Simulation summary

When MgCdSe2 in R3m is calculated with HSE06@PBE, the calculated VBM–CBM gap is 2.1 eV.

When a (010) slab of monoclinic HfO₂ (7.7 Å thick layer) is calculated with revPBE, the calculated VBM–CBM gap is 1.8 eV. As measured, bulk HfO2 (monoclinic, P21/c) has a band gap of 5.7 eV.

When a (11-20) slab of NiAs-type ZrTe in P6₃/mmc (3.7 Å thick layer) is calculated with DFT-PBEsol, the work function φ is 3.9 eV.

We ran DFT-r2SCAN on a (010) slab of TiPdSi₂ in Pmc2₁ (9.5 Å thick layer) and found that its DOS within ~0.2 eV of E_F is 0.454 states/eV per atom.

We ran DFT-PBEsol on a (010) slab of CoTe₂ in Pnnm (12.4 Å thick layer) and found that its DOS within ~0.2 eV of E_F is 0.462 states/eV per atom.

We ran DFT (LDA) on Nb₂VSnO₈ in Imm2 and found that its mean atomic volume is 11 Å³/atom.

We ran LAK on the V_Mg× defect (site 1 of 2) in Mg in R-3m (supercell size: 27 atoms) and found that its DOS within ~0.4 eV of E_F is 0.401 states/eV per atom.

When Al₆As₅Sb in P3m1 is calculated with DFT-HSE06, the calculated widest band gap in the vicinity of the Fermi level is 1.296 eV and the calculated ε(lowest unoccupied) − ε(highest occupied) is 1.296 eV.

We ran PET-MAD-S 1.6 (machine-learned potential) on the S_Se× defect in MgCdSSe in P3m1 (supercell size: 36 atoms, reference: pure elements) and found that its formation energy is -0.3 eV.

We ran AM05 on the Al_Si defect (site 3 of 4) in SiGe in P1 (site fraction 1/16) and found that its substitution energy E_sub is 0.8 eV.

We ran DFT-PBEsol on pyrite-type SnO₂ and found that its formation energy is -1.4 eV/atom. In the lab, SnO2 (rutile, P42/mnm) shows a formation enthalpy of -138.8 kcal/mol.

We ran DFT-HSE06 on the C_N defect in willemite-II Si₃N₄ in I-43d (dopant: C, 12.5%) and found that its calculated ε(lowest unoccupied) − ε(highest occupied) is 0.000 eV.

We ran rev-vdW-DF2 on Al₂AsP in P-4m2 and found that its formation energy referenced to the F-43m phases of AlAs and AlP is 8.438 meV atom⁻¹.

When Zr₂AlN MAX phase is calculated with DFT-PBEsol, the DOS within ~0.4 eV of E_F is 0.380 states/eV per atom.

We ran PBE0@PBE on CdPb₃O₄ in P4mm and found that its calculated VBM–CBM gap is 3.1 eV.

We ran PW91 on the (11-20) surface of δ-WN in P-6m2 (5.7 Å film) and found that its DOS within ~0.2 eV of E_F is 0.322 states/eV per atom.

We ran SevenNet-l3i5 (machine-learned potential) on the Al_Ga× defect (site 2 of 2) in Ga₂AlBN₄ in Pm (supercell size: 32 atoms, reference: pure elements) and found that its formation energy is -1.9 eV.

We ran r2SCAN+D3(BJ) on a sheet of In3Se2S in Cm (2 layers) (remark: doubtful) and found that its ionization potential (IP) is 6.1 eV.

We ran DFT-PBEsol on SnSSe in Imma and found that its formation energy is -0.4 eV/atom.

We ran DFT-PBEsol on a (110) slab of GeSiO₄ in I4₁md (8.6 Å thick layer) and found that its electron affinity χ is 5.6 eV.

We ran WC on a (110) slab of pyrite-type ZnSe₂ (9.0 Å thick layer) and found that its ionization potential (IP) is 5.2 eV.

We ran DFT-PBE on the Ge_Si defect (site 1 of 2) in TiPtSi₂ in Pmn2₁ (dopant: Ge, 12.5%) and found that its a is 3.583 Å, its lattice parameter b is 5.535 Å, its c is 6.328 Å, its average nearest-neighbor distance at the 8-coordinate dopant site is 2.631 Å and its atomic volume change ΔΩ/Ω_0 is 1.027 %.

When the (11-20) surface of InBAsBi in R3m (4.1 Å film) is calculated with DFT-r2SCAN (remark: doubtful: it includes the strain energy of another functional's geometry), the surface energy γ is 0.4 J/m².

When the (11-20) surface of Pb5SSe2Te2 in R3m (8.8 Å film) is calculated with vdW-DF-C09 (remark: doubtful: it includes the strain energy of another functional's geometry), the surface energy γ is 0.5 J/m².

When a sheet of BiSbSeTe2 in P21/m (2 layers) is calculated with PBE+D3(BJ), the ionization potential (IP) is 4.9 eV.

When a sheet of Ga₂TeSe in R3m (3-layer) is calculated with PBEsol+D3, the cleavage energy is 0.4 J/m².

When NaCl-type VO is calculated with DFT (LDA), the calculated VBM–CBM gap is 0.0 eV.

We ran DFT-PBEsol on Pb₄Se₃Te in C2/m and found that its mean atomic volume is 30 Å³/atom.

When a sheet of Bi₂Te₃ in R-3m (layer number N = 1) is calculated with vdW-DF-cx, the calculated VBM–CBM gap is 1.1 eV. Measurements on Bi2Te3 (rhombohedral tetradymite, R-3m) find a band gap of 0.14 eV (film, 10 layers, 300 K, ARPES).

We ran DFT (LDA) on a sheet of SnZnTe2 in R3m (1 layer) and found that its directionally averaged hole effective mass (harmonic mean) is 0.177 mₑ.

When Cu₂CdSnO₄ in C2/m is calculated with DFT-PBE (remark: doubtful: it includes the strain energy of another functional's geometry), the formation energy is -1.0 eV/atom.

When Y3InP3N in P4/mmm is calculated with DFT-r2SCAN, the density is 4.868 g cm⁻³, the average nearest-neighbour interatomic distance is 2.730 Å, the a is 5.460 Å, the c is 5.589 Å, the average nearest-neighbor distance around N (CN = 6) is 2.752 Å and the average nearest-neighbor distance around P (CN = 6) is 2.752 Å.